Computed values

| Crystal | Space group | System | Theory | Remark | Result | experiment |
|---|---|---|---|---|---|---|
| NaLaO2 | I41/amd | (001) surface, 14.2 Å film | DFT (LDA) | - | electron affinity 1.38 eV | - |
| orthorhombic PdNiSi2 | Pmn21 | - | DFT-PBEsol | - | lattice constant a 3.391 Å; lattice constant b 5.363 Å; lattice constant c 5.825 Å; density 6.936 g/cm³; mean distance to the nearest neighbour 2.332 Å; shortest distance between two atoms 2.330 Å | - |
| tetragonal LaBiOSe2 (101) surface | P4/nmm | thickness t = 7.9 Å | DFT-r2SCAN | doubtful: it includes the strain energy of another functional's geometry | surface energy 0.62 J/m2 | - |
| orthorhombic GeSi5 | Cmc21 | neutral vacant Si site (site 5 of 5), germanium-rich, 36 atoms/cell | DFT-PBE | - | formation energy 3.29 eV | - |
| monoclinic ordered In0.2Ga0.8As | Cm | substitutional C on the As site (site 2 of 5), on 1 of 15 sublattice sites | DFT-r2SCAN | - | calculated widest gap near the Fermi level 0.362 eV; calculated gap between filled and empty levels 0.000 eV | In0.2Ga0.8As (alloy, F-43m): band gap = 1.13 eV (film, 300 K, direct, epitaxial single crystal on (100) GaAs, n = 1e17 to 1e18 cm-3, electroreflectance) |
| rhombohedral MnS | R-3m | substitutional Sb on the Mn site, on 1 of 14 sublattice sites | DFT-r2SCAN | - | substitution energy 3.76 eV | - |
| MoTe2 | P21/m | sheet, 2 layers | rev-vdW-DF2 | - | work function 4.71 eV | MoTe2 (1T' (monoclinic), P21/m): work function = 4.5 eV (film, UPS) |
| VNbO4 | I41md | (110) surface, 7.0 Å film | DFT-r2SCAN | - | electron affinity 4.91 eV | - |
| orthorhombic ZrGeO4 | F222 | at a (110) biaxial strain of +1.5%, indices referred to the ordered structure's axes | DFT (LDA) | - | calculated widest gap near the Fermi level 3.131 eV; calculated gap between filled and empty levels 3.131 eV | - |
| MnAl12 | Im-3 | Ge substituting for Al, 1 in 24 | DFT-PBEsol | - | density of states within about 0.4 eV of the Fermi level 0.309 states/eV per atom | - |
| orthorhombic Li2Ca2PAs | Pmm2 | - | PET-OMAD-S (machine-learned potential) | - | volume 20.0 Å³/atom | - |
| trigonal Sc2InAl3N6 (10-10) surface | P31m | thickness t = 9.8 Å | DFT (LDA) | doubtful: it includes the strain energy of another functional's geometry | surface energy 1.64 J/m2 | - |
| monoclinic Nb2W2S3Se4Te | Cm | - | r²SCAN+rVV10 | doubtful: it includes the strain energy of another functional's geometry | energy of mixing from W4S3Se4Te and Nb4S3Se4Te in the Cm structure 5.982 meV/atom | - |
| β-InSe | P63/mmc | two-dimensional structure, 1-layer | DFT (LDA) | - | calculated band gap 1.46 eV | bulk InSe (P63/mmc): band gap = 1.34 eV (12 K, photoluminescence) |
| wurtzite ZnSe (10-10) surface | - | thickness t = 3.4 Å | DFT (LDA) | - | calculated band gap 2.31 eV | bulk ZnSe (wurtzite, P63mc): band gap = 2.8 eV |
| tetragonal Cs2Ca2BrCl5 | I4/mmm | - | PET-OMat-S+D3(BJ) (machine-learned potential) | - | formation energy -2.53 eV/atom | - |
| rhombohedral Sb (0001) surface | - | thickness t = 7.4 Å | WC | doubtful: it includes the strain energy of another functional's geometry | surface energy 0.26 J/m2 | - |
| triclinic AlInGa6P4As4 | P1 | - | DFT-PBEsol | - | density 4.637 g/cm³; mean distance to the nearest neighbour 2.390 Å; lattice constant a 6.863 Å; lattice constant b 7.923 Å; lattice constant c 7.931 Å; mean distance from In to its 4 nearest neighbours 2.541 Å | - |
| orthorhombic PbGeSSe (100) surface | Pmn21 | thickness t = 10.2 Å | DFT-PBE | - | electron affinity 3.93 eV | - |
| MgCd4Se3Te2 | R3m | (11-20) surface, 4.4 Å film | LAK | - | calculated band gap 2.50 eV | - |
| trigonal TiO2 | P3121 | substitutional P on the O site, on 1 of 18 sublattice sites | DFT-r2SCAN | - | net spin moment of the cell 1 μB; largest spin moment on one atom 0.408 μB | - |
| trigonal InGaAlP3 | P3m1 | - | DFT-HSE06 | - | calculated widest gap near the Fermi level 2.035 eV; calculated gap between filled and empty levels 2.035 eV | - |
| monoclinic ordered HgS0.5Se0.5 (010) surface | Cm | thickness t = 10.6 Å | DFT-PBEsol | - | electron affinity 4.77 eV | - |
| BC8 Si (001) surface | - | hydrogen-terminated film, 10.0 Å thick | rev-vdW-DF2 | - | electron affinity 3.84 eV | - |